r2SCAN50 run on chalcopyrite MgSiP2 in I-42d finished: calculated maximum gap around the Fermi energy = 4.096 eV, calculated energy gap between occupied and unoccupied states = 4.096 eV; vs lab value: band gap 2.34 eV (chalcopyrite, UV-vis-NIR transmittance)
hybrid DFT (HSE06) run on zinc-blende GaSb in F-43m, Ag substituting for Ga, 1 in 16 finished: calculated maximum gap around the Fermi energy = 0.524 eV, calculated energy gap between occupied and unoccupied states = 0.000 eV; vs lab value: undoped GaSb (ZnS type, F-43m): band gap 0.7 eV (298 K)
BEEF-vdW run on Sr2Hf3O8 in C2/m finished: calculated maximum gap around the Fermi energy = 4.417 eV, calculated energy gap between occupied and unoccupied states = 4.417 eV
hybrid DFT (HSE06) run on ordered Mg1.5Zn0.5SiO4 in P-3m1 finished: calculated maximum gap around the Fermi energy = 6.050 eV, calculated energy gap between occupied and unoccupied states = 6.050 eV
DD-RSH-CAM run on Mg2Zn4S3Se3 in Cm finished: calculated maximum gap around the Fermi energy = 3.424 eV, calculated energy gap between occupied and unoccupied states = 3.424 eV
DFT-LDA run on InSiTe3 in P-31m finished: calculated maximum gap around the Fermi energy = 0.342 eV, calculated energy gap between occupied and unoccupied states = 0.342 eV
GW (G₀W₀@r2SCAN) run on PtN2 in Pa-3, Nb replacing Pt, 1-in-8 replacement finished: calculated maximum gap around the Fermi energy = 0.503 eV, calculated energy gap between occupied and unoccupied states = 0.503 eV
r2SCAN+D3(BJ) run on ordered MoS1.25Te0.75 in Pm finished: calculated maximum gap around the Fermi energy = 0.681 eV, calculated energy gap between occupied and unoccupied states = 0.681 eV
DSH run on SrTeO4 in I41/a finished: calculated maximum gap around the Fermi energy = 6.259 eV, calculated energy gap between occupied and unoccupied states = 6.259 eV
SG4 run on SrH4O2I2 in C2/m, Br replacing I, 1-in-6 replacement finished: calculated maximum gap around the Fermi energy = 4.458 eV, calculated energy gap between occupied and unoccupied states = 4.458 eV
DD-RSH-CAM run on BaH2I2O7 in C2/c finished: calculated maximum gap around the Fermi energy = 6.614 eV, calculated energy gap between occupied and unoccupied states = 6.614 eV
hybrid DFT (HSE06) run on BaYAgS2Se in Cmcm, neutral native Ba interstitial, supercell of 36 atoms finished: calculated maximum gap around the Fermi energy = 2.088 eV, calculated energy gap between occupied and unoccupied states = 0.000 eV
hybrid DFT (HSE06) run on HfTi2VO8 in Cm, S substituting for O (site 2 of 8), 1 in 32 (remark: doubtful) finished: calculated maximum gap around the Fermi energy = 2.812 eV
HISS run on Ba3Si2As4 in C2/c, Sb replacing As (next to 2 Si), 1-in-16 replacement finished: calculated maximum gap around the Fermi energy = 1.515 eV, calculated energy gap between occupied and unoccupied states = 1.515 eV
hybrid DFT (HSE06) run on CsMg4Bi3 in P4/mmm finished: calculated maximum gap around the Fermi energy = 1.166 eV, calculated energy gap between occupied and unoccupied states = 1.166 eV
hybrid DFT (HSE06) run on CsHSe in R3m, neutral vacant H site, supercell of 36 atoms finished: calculated maximum gap around the Fermi energy = 2.140 eV, calculated energy gap between occupied and unoccupied states = 1.478 eV, total magnetization of the cell = 1 μB, maximum local spin moment = 0.883 μB